Crystal, Symmetry, Case, Method, Remark, Result, lab value
Pt3Zn, "Fmmm, #69", -, HSE06, -, density of states within about 0.4 eV of the Fermi level 0.759 states/eV per atom, -
BaZnO2 (barium zincate), "P3121, #152", -, HSE06, -, formation energy -2.11 eV/atom, -
Zn2SnTe4, I-4, -, HSE06, -, elastic Debye temperature 188.6 K, -
Ba4LiAg3P4, "Imm2, #44", -, r2SCAN, doubtful, mean electron effective mass 0.46 m_e, -
MgHg6Se5Te2, "R3m, #160", -, r2SCAN, -, formation energy -0.36 eV/atom, -
wurtzite CdS, P63mc, +0.75% shear strain between [0001] and [1-100], r2SCAN, without LO-TO splitting, highest zone-center phonon frequency 297 cm-1, "CdS (F-43m): highest zone-centre phonon = 246 cm⁻¹ (film, 4.1 nm, 100 K, in situ resonant Raman)"
V2IrC, "R3m, #160", -, PBEsol, -, bulk modulus 296 GPa, -
rhombohedral BaTiO3, R3m, +0.8% biaxial strain in the (11-20) plane, MACE-MPA-0 (machine-learned potential), -, volume 13.7 Å³/atom, unstrained BaTiO3 (R3m): volume = 12.84 Å³/atom (diffraction)
Ni2InSb, P-6m2, -, HSE06, -, formation energy -0.25 eV/atom, -
Rb2HfBrI5, "I4mm, #107", -, r2SCAN, -, formation energy -1.63 eV/atom, -
open-framework silicon (Si24), -, "+1.6% uniaxial strain along [010], other dimensions held", PBEsol, -, "energy relative to the unstrained cell 3.243 meV/atom; uniaxial stress, positive in tension 3.032 GPa", -
Al6GaP3As4, "R3m, #160", -, r2SCAN, -, volume 21.8 Å³/atom, -
BaCaAg2As2, "P-3m1, #164", +2% biaxial strain in the (11-20) plane, revPBE0+SOC, -, volume 26.3 Å³/atom, -
Rh2CuPb, "Fm-3m, #225", -, HSEsol+SOC, -, calculated band gap 0.00 eV, -
BaGeS2, Pm, -, r2SCAN, without LO-TO splitting, highest zone-center phonon frequency 354 cm-1, -
BeCu2BrCl3, Cm, -, PBEsol, -, hole mass (harmonic mean over directions) 1.550 m_e; shear modulus (Hill average) 13.66 GPa; Young's modulus (Hill average) 35.95 GPa; highest zone-centre vibration of the computed cell 538.0 cm⁻¹; energy of mixing from BeCu2Cl4 and BeCu2Br4 in the I-42m structure 2.347 meV/atom; Poisson's ratio (Hill average) 0.316, -
Ir2Ni2GeSi, "P4mm, #99", -, r2SCAN, -, formation energy -0.31 eV/atom, -
HfZr3W4N4, I4mm, -, r2SCAN, -, volume 13.5 Å³/atom, -
RuB (ruthenium monoboride), "P63/mmc, #194", -, LDA, -, density of states within about 0.2 eV of the Fermi level 0.260 states/eV per atom; mean Fermi velocity 6.601 10⁵ m/s, -
Mg3Zn3S2Se4, Cm, -, MACE-MPA-0 (machine-learned potential), -, volume 24.2 Å³/atom, -
LuHfGe4, "Pm, #6", -, PET-OMAD-S (machine-learned potential), -, lowest optical phonon at the zone centre (negative if imaginary) 81.82 cm⁻¹, -
ZnNi2In, "P63/mmc, #194", -, PBEsol, -, phonon-limited resistivity at 300 K 7.9 μΩ cm, -
Tl3SCl, C2/m, -, rVV10, -, bulk modulus 23 GPa, -
Ta2Pb, "Cmcm, #63", -, HSE06, without LO-TO splitting, highest zone-center phonon frequency 172 cm-1, -
CoPd5, P-62m, -, SCAN+rVV10, -, net magnetic moment 0.66 μB/atom, -
In2Al5As5P2, R3m, -, PBEsol, -, elastic constant C13 38.46 GPa; elastic constant C33 137.2 GPa; elastic constant C44 31.89 GPa; Poisson's ratio (Hill average) 0.278; Vickers hardness (empirical estimate) 5.522 GPa; longitudinal speed of sound in a polycrystal 5.430 km/s, -
Y2CuPt, "Fm-3m, #225", -, N12-SX, -, calculated band gap 0.00 eV, -
GeSi2, "P2/m, #10", -, HSE06, -, volume 21.0 Å³/atom, -
TaNb3AsBi3, "Pmm2, #25", +2.4% uniaxial strain along [010], optPBE-vdW, -, "density of states within about 0.2 eV of the Fermi level 0.323 states/eV per atom; energy relative to the unstrained cell 3.340 meV/atom; uniaxial stress, positive in tension 1.907 GPa", -
YZrIr2Al, "I-4m2, #119", -, PBEsol, -, volume 19.5 Å³/atom, -
MgLuY, I4mm, -, HSE06, -, mean Fermi velocity 3.077 10⁵ m/s, -
ScPt2Zn3, P6/mmm, -, PBEsol, -, bulk modulus 149 GPa, -